DFT results

## ScY2Ga2N5 [R3m], on the lattice of ScIn2Ga2N5
MACE-MPA-0 (machine-learned potential) results
remark: without LO-TO splitting
highest Γ-point phonon frequency: 676 cm-1

## LaTi3 [Cmmm]
hybrid DFT (HSE06) results
remark: doubtful: it relaxed to a cell whose proportions differ from the given one's by over 8%; without LO-TO splitting
highest Γ-point phonon frequency: 210 cm-1

## cesium cadmium zinc phosphide Cs₂CdZnP₂ [P6̄m2]
PET-OMat-S (machine-learned potential) results
remark: without LO-TO splitting
highest Γ-point phonon frequency: 294 cm-1

## GaAlSSe₂ [Cc], ε_biax = -4.5% in the (001) plane
hybrid DFT (HSE06) results
remark: without LO-TO splitting
highest Γ-point phonon frequency: 502 cm-1

## MoSiB₄ [Immm]
PET-OMat-S (machine-learned potential) results
remark: without LO-TO splitting
highest Γ-point phonon frequency: 945 cm-1

## intermetallic HfAuCd₂ [F4̄3m]
DFT-LDA results
remark: without LO-TO splitting
highest Γ-point phonon frequency: 147 cm-1

## InSbS3 [Cmc21]
r2SCAN+D3(BJ) results
remark: without LO-TO splitting
highest Γ-point phonon frequency: 319 cm-1

## Al₂In₂PAsSb₂ [Cm]
MACE-MPA-0 (machine-learned potential) results
remark: without LO-TO splitting
highest Γ-point phonon frequency: 335 cm-1

## hexagonal FeTe [P63/mmc]
DFT (r2SCAN) results
remark: doubtful; without LO-TO splitting
highest Γ-point phonon frequency: 176 cm-1

## ZrSb2 [I4/mcm]
hybrid DFT (HSE06) results
remark: without LO-TO splitting
highest Γ-point phonon frequency: 261 cm-1

## BaCrF6 [R-3m], at 4 GPa
DFT (PBEsol) results
remark: without LO-TO splitting
highest Γ-point phonon frequency: 627 cm-1

## Ba2MgS2Br2 [I4/mmm]
PET-OMat-S (machine-learned potential) results
remark: without LO-TO splitting
highest Γ-point phonon frequency: 346 cm-1

## BiNbO4 [I41/a]
hybrid DFT (HSE06) results
remark: without LO-TO splitting
highest Γ-point phonon frequency: 810 cm-1
measured: BiNbO4 (Pnna): highest zone-centre phonon = 894 cm⁻¹ (powder, Raman scattering at room temperature)

## intermetallic TiAu₂Cd [Fm3̄m]
DFT (PBEsol) results
remark: without LO-TO splitting
highest Γ-point phonon frequency: 168 cm-1

## indium gallium aluminum nitride InGa₃Al₃N₇ [R3m]
DFT (r2SCAN) results
remark: without LO-TO splitting
highest Γ-point phonon frequency: 842 cm-1

## BeSiSb₂ [I4̄2d]
DFT-LDA results
remark: without LO-TO splitting
highest Γ-point phonon frequency: 521 cm-1